First-principles data

With PBEsol, we obtain for TlGa3Al3Sb7 [R3m] a calculated bandgap energy of 0.0 eV.

With r2SCAN+D3(BJ), we obtain for C14H14B2N2O12Pt [P-1] (under an applied pressure of 3 GPa) a first-shell C bond distance (max.) of 1.574 Å and a volume change of -11.52 %.

With PET-MAD-S 1.6 (machine-learned potential), we obtain for ScSbSTe2 [Cm] an atomic volume of 30 Å^3/atom.

Calculations on ScTi4Tl5 [P4/mmm] with r2SCAN (remark: doubtful: it includes the strain energy of another functional's geometry) yield a formation energy of 0.0 eV atom⁻¹.

Calculations on C6H10N4O [P-1] with r2SCAN+rVV10 (remark: doubtful) yield a harmonic mean of the directional hole effective masses of 5.241 m0.

With PBEsol, we obtain for Nb3Cu [Cmmm] (remark: without LO-TO splitting) a maximum zone-center phonon frequency (no LO-TO splitting) of 232 cm⁻¹.

With r2SCAN, we obtain for Bi2WO6 [C2/m] (-4.5% uniaxial strain along [010]) a first-shell W bond distance (max.) of 2.311 Å and a mean strain normal to the load axis of 2.000 %.

With HSE06, we obtain for InGaCrAlO6 [R3] (spins 120° spiral) a total magnetic moment per atom of 0.0 μ_B/atom.

With LDA, we obtain for TiW5 [C2/m] a near-Fermi-level density of states (DOS, window half-width ≈ 0.2 eV) of 0.421 states/eV per atom.

With r2SCAN, we obtain for Nb3Rh [Cmcm] a bulk modulus B of 206 GPa.

With PBEsol, we obtain for UWN4 [P4/mmm] (+1.5% equibiaxial strain in (001)) a near-Fermi-level density of states (DOS, window half-width ≈ 0.2 eV) of 0.463 states/eV per atom, a strain energy E_s of 9.667 meV atom⁻¹ and a mean in-plane stress σ_∥ (positive = tensile) of 9.071 GPa.

Calculations on BeCaO2 [I-42d] (+1.5% equibiaxial strain in (001)) with HSE06 yield an atomic volume of 10 Å^3/atom.

Calculations on ordered InP0.4As0.6 [I-4m2] with LDA yield a calculated bandgap energy of 0.0 eV. In the lab, InP0.4As0.6 (alloy, F-43m) shows a band gap of 0.79 eV (film, 77 K, photoluminescence).

Calculations on AuSbTe [C2/c] with HISS yield an atomic volume of 28 Å^3/atom.

Calculations on ScTe2 [Immm] (+1% strain applied along the [010] axis) with r2SCAN yield a near-Fermi-level density of states (DOS, window half-width ≈ 0.2 eV) of 0.310 states/eV per atom and a uniaxial tensile stress (negative in compression) of 0.990 GPa.

With PBEsol, we obtain for ordered Zr0.5Hf0.5O2 [Pmmm] a calculated E_g^dir of 3.599 eV.

Calculations on TiMo5 [Cmmm] with HSE06 yield an atomic volume of 15 Å^3/atom.

Calculations on Hf2CrMn3 [R-3m] (+2.4% biaxial strain in (10-10), no Poisson relaxation) with PBEsol+DMFT yield a largest paramagnetic-state d-shell local moment at long times of 0.892 μ_B, a largest instantaneous d-shell moment m_inst of 2.245 μ_B and an effective mass enhancement of 1.834.

With PBEsol, we obtain for KNaTa2O6 [Amm2] a formation energy of -2.7 eV atom⁻¹.

With MN12-SX, we obtain for 1T-HfSe2 [P-3m1] (+3% strain along [0001], no Poisson relaxation) a calculated bandgap energy of 1.3 eV. In experiments on unstrained HfSe2 (P-3m1), the band gap is 1.13 eV.

Calculations on WVTe4 [Cmm2] with rev-vdW-DF2 yield an atomic volume of 25 Å^3/atom.

Calculations on Zn2HfSiO6 [R3] with SevenNet-0 (machine-learned potential) yield an atomic volume of 11 Å^3/atom.

With rev-vdW-DF2, we obtain for LaIr2Sn2 [I4/mmm] an atomic volume of 23 Å^3/atom.

With PBEsol, we obtain for VCo3Pd2 [C2/m] (remark: doubtful) a formation energy of 0.0 eV atom⁻¹.

Calculations on C5H8Te3 [C2/c] (under an applied pressure of 6 GPa) with GW (G0W0 from r2SCAN) yield a calculated bandgap energy of 0.9 eV.

With r2SCAN+D3(BJ), we obtain for YCuP2S6 [P-31c] a density of 3.207 g/cc, an average nearest-neighbor distance of 2.150 Å, a lattice parameter a of 6.141 Å, a length of lattice vector c of 12.90 Å and a mean first-shell distance at the S site of 2.021 Å.

With HSE06, we obtain for FeMoO4 [Cmcm] a maximum local spin moment of 3.659 μ_B.

Calculations on COSe [R3m] (using the COS cell parameters) with rVV10 yield an elastic stiffness c13 of 5.67 GPa, an elastic stiffness c33 of 75.85 GPa, an elastic stiffness c44 of 4.48 GPa and an isotropic Poisson ratio (VRH) of 0.299.

With HSE06, we obtain for Cd2FeHgTe4 [Pmm2] (+0.75% uniaxial strain along [010]) a first-shell Hg bond distance (max.) of 2.843 Å and a mean strain normal to the load axis of -0.243 %.

With B3PW91, we obtain for Pb2Zn2SSe3 [Cm] a calculated bandgap energy of 0.8 eV.

Calculations on IrNi [Pm-3m] with LDA yield a calculated bandgap energy of 0.0 eV.

Calculations on Cd4SSe2Te [P-4m2] with PBEsol (remark: without LO-TO splitting) yield a maximum zone-center phonon frequency (no LO-TO splitting) of 250 cm⁻¹.